Au8Li (space group I4/mmm) was studied in MACE-MPA-0 (machine-learned potential), where its average volume per atom equals 17.6 Å³/atom.

Within r2SCAN, NaTiS2 (space group P-3m1) (at 10 GPa) is found to have an average volume per atom of 16.1 Å³/atom. As measured, NaTiS2 (R-3m) at ambient pressure has a volume of 17.87 Å³/atom (diffraction).